Computed values

crystal, space group, system, method, remark, result, observed
Ga4Se3S, P3m1, -, PET-MAD-S 1.6+D3(BJ) (machine-learned potential), -, VRH shear modulus G 21.47 GPa; modulus of elasticity (Hill average) 53.76 GPa; elastic tensor component C11 105.1 GPa; elastic tensor component C12 29.18 GPa; elastic tensor component C13 10.91 GPa; elastic tensor component C33 45.90 GPa, -
Si3C, R3m, -3% uniaxial strain along [0001], PET-OMAD-S (machine-learned potential), -, wavenumber of the lowest-lying optical phonon at the Brillouin zone centre (negative if imaginary) 135.3 cm⁻¹, -
ScBN2, "P4/mmm, no. 123", -, LDA, -, density of states within about 0.2 eV of the Fermi energy 0.168 states/eV per atom; Fermi velocity averaged over the Fermi surface 4.602 10⁵ m/s; VRH shear modulus G 141.0 GPa; modulus of elasticity (Hill average) 351.1 GPa; elastic tensor component C11 491.8 GPa; elastic tensor component C12 56.46 GPa, -
Sn4Ge3Si5, "Cm, no. 8", (010)-plane biaxial strain: +2%, r2SCAN, -, density of states within about 0.4 eV of the Fermi energy 0.045 states/eV per atom, -
InAu2Sb3, "P3m1, no. 156", P = 1.5 GPa, r2SCAN, -, density of states within about 0.2 eV of the Fermi energy 0.469 states/eV per atom, -
WCrO6, P4/mmm, -, PBE, doubtful, density of states within about 0.2 eV of the Fermi energy 0.446 states/eV per atom; largest on-site spin moment 0.000 μ_B, -
Mg2CdFeO4, "P4/mmm, no. 123", -, PBEsol, -, V/N 11.6 Å^3/atom, -
Fe2AsO5, "I41/amd, no. 141", constrained to the Fe2PO5 lattice, PBE, -, magnetic moment 0.00 μ_B/atom, -
ordered Sn0.75Ge0.25O2, "Pmmm, no. 47", (001)-plane biaxial strain: -1.5%, PBEsol, -, longest Ge–neighbour distance in the first coordination sphere 1.972 angstrom; perpendicular strain ε_⊥ along the (001) normal 0.504 %, -
Ti3Co3Ge2Si, "P-6, no. 174", (0001)-plane biaxial strain: +2%, revPBE, -, density of states within about 0.2 eV of the Fermi energy 0.917 states/eV per atom, -
Zr3Ge3N8, "R3, no. 146", -, PBE, -, enthalpy of formation -0.56 eV atom⁻¹, -
ZrRuSi, "P-62m, no. 189", (0001)-plane biaxial strain: -1%, PET-OMAD-S (machine-learned potential), -, V/N 15.5 Å^3/atom, unstrained ZrRuSi (P-62m): volume 15.78 Å³/atom (diffraction)
TiNiGeV, "Pmn21, no. 31", -, optB88-vdW, -, density of states within about 0.2 eV of the Fermi energy 1.076 states/eV per atom, -
ordered NbSTe0.5Se0.5, "R3m, no. 160", "(0001) in-plane biaxial strain of +1.5%, no out-of-plane cell relaxation", LDA, doubtful: it includes the strain energy of another functional's geometry, energy relative to the unstrained structure 8.793 meV atom⁻¹, -
Ga2ScN3, "P63mc, no. 186", -, PBE, -, bulk elastic modulus 154 GPa, -
Mn5CuSe6, "R-3, no. 148", -, PBE, not the ground state; doubtful, unit cell dimension c 17.64 angstrom, -
NaGaSiO4, "I212121, no. 24", P = 3 GPa, r2SCAN, -, "lattice parameter along the a axis 6.056 angstrom; unit cell dimension b 7.030 angstrom; unit cell dimension c 7.339 angstrom; density 3.929 g/cm^3; average nearest-neighbor distance ⟨d_NN⟩ 1.746 angstrom; ⟨d_NN⟩ (Na site, 4-fold coordination) 2.201 angstrom", -
Cu2S, "Pn-3m, no. 224", -, revPBE, -, V/N 20.7 Å^3/atom, Cu2S (P43212): volume 15.02 Å³/atom (diffraction)
CoNi2Cu4, "Imm2, no. 44", +2.25% [010] uniaxial strain, PBE, -, density of states within about 0.2 eV of the Fermi energy 1.030 states/eV per atom; spin polarization P close to the Fermi level -58.84 %; largest on-site spin moment 1.634 μ_B; energy relative to the unstrained structure 1.971 meV atom⁻¹; axial stress under uniaxial loading (tensile positive) 2.580 GPa, -
MgMnCl4, -, nanosheet, PBE, -, electron affinity (EA) 4.41 eV, -
TiMoCo4, "F-43m, no. 216", -, PET-OMat-S (machine-learned potential), without LO-TO splitting, highest-frequency Γ mode without LO–TO splitting 378 cm⁻¹, -
HgZn2Te3, "P3m1, no. 156", -, PET-OMat-S (machine-learned potential), -, V/N 31.9 Å^3/atom, -
WVN2, "Pmm2, no. 25", -, PBEsol, -, enthalpy of formation -0.91 eV atom⁻¹, -
Li8GeO6, "P63cm, no. 185", -, PBEsol, -, V/N 9.4 Å^3/atom, volume 9.37 Å³/atom (diffraction)